Compound & Space group & Case & Functional & Remark & Formation energy [eV atom⁻¹] & measured \\
\hline
BiSbSeTe2 & C2/m & - & optB86b-vdW & doubtful: it includes the strain energy of another functional's geometry & -0.2 & - \\
InGaSSe & P6_3mc, hexagonal & sheet, number of layers: 1 & r2SCAN & doubtful: it includes the strain energy of another functional's geometry & -0.7 & - \\
L12 LaPb3 & Pm-3m & - & revPBE & - & -0.4 & formation enthalpy = -206 kJ/mol (AuCu3 type, 298 K, calorimetry) \\
Ti5NiPd2Si8 & Pm & - & MACE-MPA-0 (machine-learned potential) & - & -0.5 & - \\
Bi4Sb4S6TeSe5 & Pm, monoclinic & - & MACE-MPA-0+D3(BJ) (machine-learned potential) & - & -0.4 & - \\
NaLi5CdBr8 & Immm & - & PBE+D3(BJ) & doubtful: it includes the strain energy of another functional's geometry & -1.6 & - \\
In4HfGeSi2O14 & Cm, monoclinic & - & optB88-vdW & doubtful: it includes the strain energy of another functional's geometry & -2.3 & - \\
calcium gallium silicide (CaGa3Si) & I4mm, tetragonal & - & MACE-MPA-0 (machine-learned potential) & - & -0.3 & - \\
rock-salt SnSe & Fm-3m & - & r2SCAN+rVV10 & doubtful: it includes the strain energy of another functional's geometry & -0.5 & SnSe (Pnma): formation enthalpy = -83.27 kJ/mol, or -0.4315 eV/atom (298 K, Knudsen effusion mass spectrometry) \\
sodium copper titanium sulfide (Na2CuTiS4) & P-6m2, hexagonal & - & PBEsol & - & -0.8 & - \\
Ge7C & P-43m, cubic & - & PBE & - & 0.3 & - \\
LaLuCO & R3m, rhombohedral & - & r2SCAN & doubtful: it includes the strain energy of another functional's geometry & -1.8 & - \\